DFT results

Within WC, tetragonal CaBi2Pb in P4/mmm (uniaxial strain ∥ [100]: +1%, transverse dimensions constant) is found to have a calculated band gap of 0.0 eV. WMoSi2C4 in P3m1 (-0.5% biaxial strain in the (0001) plane) was studied in PBEsol, where its lattice constant a equals 3.076 Å, its lattice constant c equals 11.05 Å, its density equals 7.043 g/cm³, its mean distance to the nearest neighbour equals 1.915 Å, its shortest distance from W to its first shell of neighbours equals 2.006 Å and its longest distance from W to its first shell of neighbours equals 2.098 Å. monoclinic TaNb2VO10 in Pm (-1.5% (001) biaxial strain) was studied in PBEsol, where its volume equals 13 Å³/atom. Within PBE, rhombohedral Si3C in R3m is found to have a density of states within about 0.2 eV of the Fermi level of 0.187 states/eV per atom and a mean Fermi velocity of 6.433 10⁵ m/s. Within PBE, SiGeC14 in Imm2 (+3% biaxial strain in the (001) plane, other dimensions held) is found to have a mean in-plane stress, positive in tension of 21.26 GPa. Experimentally, unstrained NaAu2 (Fd-3m) has a volume of 20.16 Å³/atom (diffraction). Within LDA, cubic NaAu2 in Fd-3m (-0.5% (001) biaxial strain) is found to have a volume of 19 Å³/atom. Within r2SCAN, monoclinic I2O5 in P21/c is found to have an electron effective mass of 0.83 m_e. Within PBEsol, trigonal Na2PdC2 in P-3m1 (at 10 GPa) is found to have a hole mass (harmonic mean over directions) of 1.557 m_e.